Computed values

Within PET-OMat-S (machine-learned potential), AgCu₂Al (F4̄3m) is found to have a cell volume per atom of 14.0 Å^3/atom.
MnFeNi (Imm2) ((001) plane strained biaxially by +1.2%) was studied in MEAM (force field), where its cell volume per atom equals 11.9 Å^3/atom.
Within DFT (PBE), NbVN₂ (P6̄m2) is found to have a cell volume per atom of 9.8 Å^3/atom.
NaCoGe₂O₆ (C222) was studied in PBE+U, where its cell volume per atom equals 16.5 Å^3/atom.
HgTe (F4̄3m) (uniaxially strained by +0.8% along [001]) was studied in DFT (PBEsol), where its cell volume per atom equals 34.7 Å^3/atom. Experiment gives unstrained HgTe (F-43m) a volume of 33.50 Å³/atom (diffraction).
Ba₂ZrPbO₆ (P4/mmm) was studied in SevenNet-l3i5+D3(BJ) (machine-learned potential), where its cell volume per atom equals 15.6 Å^3/atom.
In₇P₅As₂ (Imm2) (Imm2 ordering, 43% unlike pairs) was studied in PBE+D3, where its cell volume per atom equals 27.2 Å^3/atom.
1T-SnSe₂ (P3̄m1) was studied in DFT-LDA, where its cell volume per atom equals 24.7 Å^3/atom. Experiment gives it a volume of 25.64 Å³/atom (diffraction).
Ge₂InSbTe₅ (P3m1) (uniaxially strained by -0.8% along [11̄00]) was studied in r²SCAN+rVV10, where its cell volume per atom equals 29.6 Å^3/atom.
Sr₂HfSnO₆ (P4/mmm) (at a pressure of 16 GPa) was studied in PET-OMAD-S (machine-learned potential), where its cell volume per atom equals 12.5 Å^3/atom.
NbMo (Cmmm) was studied in PET-OMat-S (machine-learned potential), where its cell volume per atom equals 16.9 Å^3/atom.
Fe₂Co₂Pd (I4mm) was studied in EAM (force field) (remark: doubtful: it relaxed to a cell whose proportions differ from the given one's by over 8%), where its cell volume per atom equals 12.0 Å^3/atom.
Within r2SCAN meta-GGA, ZrGeSiO₆ (P2) (at a pressure of 10 GPa) is found to have a cell volume per atom of 16.4 Å^3/atom.
Li₂Co₃TaO₈ (R3̄m) was studied in vdW-DF-cx, where its cell volume per atom equals 9.7 Å^3/atom.
EuAuAs₂ (Cmce) was studied in PBE+U, where its cell volume per atom equals 23.1 Å^3/atom.
AlNbO₄ (Cmmm) was studied in DFT (PBE), where its cell volume per atom equals 10.6 Å^3/atom.
Na₂InCrO₄ (C2/m) ((001) plane strained biaxially by -0.75%) was studied in MACE-MPA-0 (machine-learned potential), where its cell volume per atom equals 11.8 Å^3/atom.
TiSi₃C₄ (P3m1) ((0001) plane strained biaxially by -0.8%) was studied in PET-MAD-S 1.6+D3(BJ) (machine-learned potential), where its cell volume per atom equals 10.7 Å^3/atom.
LuScAl₂O₆ (I4̄2m) was studied in RPBE, where its cell volume per atom equals 10.0 Å^3/atom.
ordered Mg₀.₅Zn₀.₅O (P3m1) (at a pressure of 16 GPa) was studied in PBE+D3(BJ), where its cell volume per atom equals 10.3 Å^3/atom.
IrNi₃Si₈ (R3̄m) was studied in PET-MAD-S 1.6 (machine-learned potential), where its cell volume per atom equals 13.5 Å^3/atom.
Within DFT (PBEsol), LaCuMo₂O₆ (P4/mmm) is found to have a cell volume per atom of 12.1 Å^3/atom.
MoReS₄ (Pm) was studied in PBE+D3(BJ), where its cell volume per atom equals 17.0 Å^3/atom.
Within PET-OMAD-S (machine-learned potential), AgInS₂ (Fdd2) is found to have a cell volume per atom of 23.9 Å^3/atom. As measured, AgInS2 (R-3m) has a volume of 19.76 Å³/atom (diffraction).
Li₂TaNbO₆ (P4/mmm) was studied in DFT (PBEsol), where its cell volume per atom equals 12.1 Å^3/atom.
L12 AgPt₃ was studied in AM05, where its cell volume per atom equals 15.2 Å^3/atom. In the lab, it shows a volume of 14.83 Å³/atom (diffraction).
CdHg₂Zn₂Te₅ (Imm2) (uniaxially strained by +2.25% along [100]) was studied in Stillinger-Weber (force field), where its cell volume per atom equals 31.8 Å^3/atom.
Within MS2, RhPt (P4/mmm) ((110) plane strained biaxially by +1.6%) is found to have a cell volume per atom of 14.5 Å^3/atom.
In3Ga3P4As2 (Cm) was studied in PET-OMAD-S (machine-learned potential), where its cell volume per atom equals 23.6 Å^3/atom.
hexagonal Co2Ge (P63/mmc) (at 8 GPa) was studied in DFT (PBE), where its cell volume per atom equals 11.1 Å^3/atom.
LiCuBr2 (P-4m2) (+0.75% biaxial strain in the (001) plane) was studied in PBE+D3(BJ), where its cell volume per atom equals 21.9 Å^3/atom.
Within PET-OMat-S (machine-learned potential), CoCu (P3m1) ((0001) plane strained biaxially by +1%) is found to have a cell volume per atom of 11.5 Å^3/atom.